Simulation summary

According to GGA-PBEsol, orthorhombic MoSnV2O8 (space group Immm) has an average volume per atom of 10.8 A^3/atom.
At the rSCAN level, tetragonal Ni4ZnMgO8 (space group I-4) shows an average volume per atom of 9.8 A^3/atom.
At the r2SCAN+D3(BJ)-ATM level, chalcopyrite Ga2PAs (space group I-42d) shows an average volume per atom of 21.2 A^3/atom.
At the GGA-PBEsol level, tetragonal GeO2 (space group I4_1/amd) shows an average volume per atom of 10.5 A^3/atom. Experimentally, GeO2 (P42/mnm) has a volume of 9.26 Å³/atom (diffraction).